Simulation summary

Task: estimate the HSE06+D3 result for arsenic triselenide (As2Se3) (P2_1/c).
Answer: calculated band gap 1.69 eV
As measured, it has a band gap of 2.1 eV (crystalline).

Task: estimate the HSE result for ScSBr (Pmmn).
Answer: calculated band gap 3.19 eV

Q: What does DD-r2SCANH with spin-orbit coupling give for Lu3Sb5O12 (I-43m)?
A: The calculated band gap is 4.92 eV.

Q: What does r²SCAN give for Pr5As4S (I4/m) (remark: 4f levels left out)?
A: The calculated band gap is 0.00 eV.

Task: estimate the HSE result for Ge5Te6 (R-3).
Answer: calculated band gap 0.50 eV

Q: What does DD-r2SCANH with spin-orbit coupling give for Al2MgGeN4 (I-42m)?
A: The calculated band gap is 5.63 eV.

Q: What does HSE give for AgZnInTe3 (Cm)?
A: The calculated band gap is 1.01 eV.

Task: estimate the r2SCANh result for BiTmSr2O6 (P2_1/c) (remark: 4f levels left out).
Answer: calculated band gap 3.78 eV

Task: estimate the HSE06+D3 result for KSbS2 (C2/c).
Answer: calculated band gap 2.08 eV
In experiments on it, the band gap is 1.67 eV (polycrystal, 300 K, database entry flagged as not calculated).

Q: What does HSE give for In3AgSb2Se2 (P-4m2)?
A: The calculated band gap is 0.21 eV.

Q: What does DD-r2SCANH with spin-orbit coupling give for In2AsP (P-4m2)?
A: The calculated band gap is 0.90 eV.

Q: What does HSE give for Al5Sb3Te3 (Pmm2)?
A: The calculated band gap is 1.49 eV.